Calculated properties

HSE06 gives a (1 0 0)-oriented NbPd$_{7}$ surface (I4/mmm) (d$_{slab}$ = 3.9 Å) a DOS near E$_{F}$ (about ±0.2 eV) of 0.292 states/eV per atom.
HSE06+BSE gives CsTaP2O8 (C2/m) an E$_{B}$ of the lowest-lying direct exciton of 1.274 eV, an optical gap (lowest bright exciton) of 4.176 eV and a BSE refractive index at 589 nm of 1.800.
r²SCAN+D3(BJ) predicts that FI$_{2}$La (P6$_{3}$/mmc) has an E$_{form}$ of -2.93 eV/atom.
HSE06 gives a neutral vacant F site in CuF$_{6}$NaSr (P312) (supercell size: 27 atoms) (remark: doubtful) a calculated widest band gap in the vicinity of the Fermi level of 2.733 eV.
AM05 predicts that a substitutional Bi impurity at the Al site in Al$_{2}$Ru (I4/mmm) (on 1 of 18 sublattice sites) (remark: doubtful: the moment doesn't fit the electron count, so bands are partly filled on this k-mesh) has a reflectance at 589 nm of 45.55 %, a real part of the complex refractive index at 589 nm of 4.887, an imaginary part of the refractive index at 589 nm of 1.116, a real part of the complex refractive index at 193 nm of 1.890 and an imaginary part of the refractive index at 193 nm of 3.020.
SG4 predicts that a (0 0 1)-oriented BrLiO$_{2}$Po surface (P2$_{1}$/m) (d$_{slab}$ = 14.3 Å) (remark: doubtful: it includes the strain energy of another functional's geometry) has a surface energy of 0.73 J m⁻².
PBEsol+DMFT gives Co$_{8}$Ni (I4/mmm) a long-time d-shell moment in the paramagnet (maximum over sites) of 0.843 Bohr magnetons and a largest instantaneous d-electron local moment of 1.642 Bohr magnetons.
r²SCAN+SOC gives a substitutional Pt impurity at the Ir site in Cr$_{3}$Ir (Pm$\bar{3}$n) (on 1 of 8 sublattice sites) a substitution energy E$_{sub}$ of 0.28 eV.
r²SCAN predicts that V substituting for Si in Ir3Si (I4/mcm) (1 in 8) has a unit-cell edge length a of 5.247 angstrom, a c of 7.992 angstrom, a mean distance between the dopant and its 8 nearest neighbours of 2.539 angstrom and a volume change per atom of 0.272 %.
PBEsol predicts that a substitutional Hf impurity at the Ta site in half-Heusler CoSnTa (on 1 of 8 sublattice sites) has a substitution energy E$_{sub}$ of -0.24 eV.
EAM (force field) predicts that AgPd$_{4}$ (Immm) has a mean atomic volume of 15.1 A^3/atom.
PBEsol gives AgCu3 (R-3m) a bulk modulus of 149 GPa.
PET-MAD-S 1.6+D3(BJ) (machine-learned potential) predicts that As$_{4}$BeGe$_{2}$Zn (I$\bar{4}$) has an E$_{form}$ of -0.22 eV/atom.
HSE06 gives a (1 1 0)-oriented Pd$_{2}$TaZn surface (P4/mmm) (d$_{slab}$ = 4.0 Å) (remark: doubtful: the k-mesh, or the interpolation on it, may be too coarse) an electron work function of 4.31 eV.
r²SCAN+SOC gives Zr substituting for Sr in Sr4YSe5 (I4/m) (1 in 16) a DOS near E$_{F}$ (about ±0.4 eV) of 0.239 states/eV per atom.
v2-sregTM predicts that the (100) surface of WAg (Cmme) (7.9 Å film) has a calculated band gap of 0.00 eV.
SCAN predicts that a (1 1 0)-oriented AlAuLiSc surface (F$\bar{4}$3m) (d$_{slab}$ = 9.0 Å) (remark: doubtful: it includes the strain energy of another functional's geometry) has a surface energy of 1.40 J m⁻².
r²SCAN predicts that Li substituting for Pt in Pt2CuAl (P4/mmm) (1 in 16) has a substitution energy E$_{sub}$ of 0.64 eV.
PBEsol gives a substitutional Zn impurity at the Al site in Al$_{4}$GaRhSc (P4/mmm) (on 1 of 16 sublattice sites) a substitution energy E$_{sub}$ of 0.30 eV.
BEEF-vdW predicts that Al$_{2}$Cu$_{2}$Pt$_{3}$ (R3m) has a DOS near E$_{F}$ (about ±0.4 eV) of 0.445 states/eV per atom.
As measured, PtSi (Pnma) has a work function of 5.4 eV (approximate mid-value of reported values). MS-PBEl gives a (1 0 1)-oriented PtSi surface (I4/mcm) (d$_{slab}$ = 8.0 Å) an electron work function of 4.67 eV.
MACE-MPA-0+D3(BJ) (machine-learned potential) gives Sn2PtS6 (C2/m) a mean atomic volume of 21.0 A^3/atom.
HISS+SOC predicts that a (1 0 0)-oriented PbSe$_{2}$ surface (I4/mcm) (d$_{slab}$ = 9.6 Å) has a calculated lowest direct band-gap energy E$_{dir}$ of 0.688 eV.
In experiments on Pt (Fm-3m), the band gap is 0 eV (a metal, no gap). r²SCAN gives Pt (P6$_{3}$/mmc) a calculated band gap of 0.00 eV.